Calculated properties

With DFT-PBEsol, we obtain for IrB (Pnma, No. 62) a length of lattice vector a of 5.749 Å, a length of lattice vector b of 3.823 Å, a unit-cell parameter c of 4.036 Å, a crystallographic density Dx of 15.20 g/cm^3, an avg. NN distance rNN of 2.095 Å and a closest atom–atom distance of 2.095 Å.
With DFT-PBEsol, we obtain for D0a NbPt3 an electronic DOS in a window of about ±0.4 eV centered on the Fermi energy of 0.596 states/eV per atom.
With DFT-PBEsol, we obtain for MgCd2STe2 (Immm, No. 71) an electronic DOS in a window of about ±0.4 eV centered on the Fermi energy of 0.255 states/eV per atom, a GH of 27.84 GPa, a VRH Young's modulus of 72.41 GPa, a Poisson's ratio (Voigt–Reuss–Hill average) of 0.301, a longitudinal sound speed in the polycrystalline material of 3.995 km s⁻¹ and a polycrystalline transverse sound velocity of 2.133 km s⁻¹.
Calculations on Hf2Zr2VS10 (C2/m) with r2SCAN+D3(BJ) yield a maximum spin magnetic moment on a single atom of 1.086 μB.
With v2-sregTM, we obtain for TaPd8(100) surface (I4/mmm, No. 139) (slab thickness = 4.1 Å) an electronic DOS in a window of about ±0.2 eV centered on the Fermi energy of 1.264 states/eV per atom.
Calculations on a neutral Al-on-Sn antisite (Al_Sn) in Sr3Al2SnGe (Imm2, No. 44) (cell size N_atoms = 35) with DFT (r2SCAN) yield an electronic DOS in a window of about ±0.4 eV centered on the Fermi energy of 0.285 states/eV per atom.
With DFT-PBEsol, we obtain for La2Cu3Ga6(10-10) surface (P-62m, No. 189) (slab thickness = 6.6 Å) a WF of 3.35 eV.
With optB88-vdW, we obtain for Zr at the Y position (Zr_Y) in YB4 (P4/mbm, No. 127) (site fraction 1/8) an electronic DOS in a window of about ±0.4 eV centered on the Fermi energy of 0.119 states/eV per atom.
Calculations on RbHS (Cmcm) with hybrid DFT (HSE06) yield a calculated largest spacing between adjacent energy levels near the Fermi level of 4.196 eV and a calculated gap between the highest occupied and lowest unoccupied levels of 4.196 eV.
Calculations on a (111) film of NbW (about 7 Å thick, with V for the outermost Nb) with AM05 yield an electronic DOS in a window of about ±0.2 eV centered on the Fermi energy of 1.318 states/eV per atom, a spin polarization near EF of -15.45 % and a maximum spin magnetic moment on a single atom of 0.848 μB.
Calculations on the (0001) surface of MnCo3 (R-3m) (15.8 Å film) with HLE17 (remark: doubtful: the result may owe much to the strain of another method's geometry) yield a total magnetic moment per atom of 2.14 μ_B/atom.
Calculations on a neutral As vacancy (V_As) (site 2 of 2) in Ga6P3As2Sb (Pm, No. 6) (cell size N_atoms = 24) with AM05 (remark: doubtful) yield a M_tot per cell of 0.381 μB and a maximum spin magnetic moment on a single atom of 0.039 μB.
With DFT-PBEsol, we obtain for a neutral Au vacancy (V_Au) in Ba8RhAu2Cu (P2/m, No. 10) (cell size N_atoms = 24) an electronic DOS in a window of about ±0.4 eV centered on the Fermi energy of 0.770 states/eV per atom.
In the lab, undoped Sr2CaMoO6 (P21/c) shows an optical gap of 2.7 eV (at room temperature, from the onset of optical absorption). With DFT-PBEsol, we obtain for Ta at the Mo position (Ta_Mo) in monoclinic double perovskite Sr2CaMoO6 (site fraction 1/4) a calculated largest spacing between adjacent energy levels near the Fermi level of 2.472 eV and a calculated gap between the highest occupied and lowest unoccupied levels of 0.000 eV.
Calculations on Te substituting for S (site 5 of 5) in Mg2Pb5S5Se2 (Cm) (1 in 15) with TM yield a calculated largest spacing between adjacent energy levels near the Fermi level of 0.319 eV and a calculated gap between the highest occupied and lowest unoccupied levels of 0.319 eV.
With r2SCAN+rVV10+SOC, we obtain for a sheet of Hf2SnSe6 (P-31m) (3 layers) a cleaving energy of 0.30 J/m^2.